ordered AlAs0.5Sb0.5 (P3m1) was studied in DFT (PBE), where its calculated E_gap equals 0.3 eV.
MnSe (R-3m) (+2% (11-20) biaxial strain, out-of-plane dimension fixed) was studied in DFT (PBEsol), where its average nearest-neighbor distance ⟨d_NN⟩ equals 2.674 angstrom, its shortest Mn–X distance (X in the first shell) equals 2.674 angstrom and its largest Mn–ligand distance in the first coordination shell equals 2.700 angstrom.
LaIn2BO6 (R32) was studied in MACE-MPA-0 (machine-learned potential), where its min. optical phonon freq. at Γ (imag. as negative) equals -75.84 cm^-1.
Within DFT (r2SCAN), Pb4C3Ge (P-4m2) is found to have an a-axis lattice constant of 3.877 angstrom, a cell parameter along the c axis of 11.62 angstrom, a density ρ of 8.917 g/cc, an average nearest-neighbor distance ⟨d_NN⟩ of 2.380 angstrom, a shortest Ge–X distance (X in the first shell) of 2.710 angstrom and a largest Ge–ligand distance in the first coordination shell of 2.710 angstrom.
Within DFT (PBEsol), PbB2GeO6 (R-3) (biaxial ε_∥ = -0.5%, (0001) plane) is found to have a calculated lowest direct bandgap of 4.074 eV.
Within PET-OMat-S (machine-learned potential), tausonite (SrTiO3) (biaxial ε_∥ = +1%, (001) plane) is found to have a V/N of 12 Å3/atom. In the lab, unstrained SrTiO3 (Pm-3m) shows a volume of 11.91 Å³/atom (diffraction).
Within HSE06@PBE, Ta3N5 (Imm2) (biaxial ε_∥ = +1.5%, (001) plane) is found to have a calculated lowest direct bandgap of 2.625 eV.
Within DFT (PBEsol), ordered Ge0.25Si0.75O2 (Fmm2) (under 12 GPa) is found to have a calculated lowest direct bandgap of 4.984 eV.